formula, space group, case, functional, theoretical band gap [eV], experiment
Li4OBr2, I4/mmm, +2.25% uniaxial strain along [110], TASK, 7.31, -
monoclinic In4Se5S, "Cm, #8", +2.4% uniaxial strain along [010], r2SCANh, 1.24, -
L12 Mn3Ge, -, -2.4% uniaxial strain along [001], DFT (LDA), 0.00, "unstrained Mn3Ge (phase not stated): band gap 0 eV (a metal, no gap)"
trigonal Y3AsS2, "P-3m1, #164", -, optPBE-vdW, 0.00, -
cubic TaAlO4, "F-43m, #216", on the lattice of AlVO4, LC-ωPBE, 11.91, -
orthorhombic CoHf2N, "Cmcm, #63", -1.6% uniaxial strain along [010], PBEsol+DMFT, 0.00, -
L12 TiAl3, Pm-3m, "+1% biaxial strain in the (001) plane, other dimensions held", DFT-PBEsol, 0.00, "unstrained TiAl3 (phase not stated): band gap 0 eV (metallic, no gap)"
RbMgBi, P4/nmm, "-2.25% biaxial strain in the (110) plane, other dimensions held", B1WC, 1.24, -
tetragonal Zn2MgBeS4, "P-42m, #111", "-1.5% biaxial strain in the (100) plane, other dimensions held", hybrid DFT (HSE06), 4.25, -
orthorhombic PbSr2O4, "Pbam, #55", -, r2SCAN0+SOC, 3.55, "band gap 1.75 eV (orthorhombic Pbam, powder, 300 K, UV-Vis diffuse reflectance)"
trigonal Hg4SSeTe2, "P3m1, #156", on the lattice of Cd4SSeTe2, DFT (LDA), 0.00, -
cubic NbN, "Pm-3m, #221", -, r2SCAN+rVV10, 0.00, "NbN (phase not stated): band gap 0 eV (a metal, no gap)"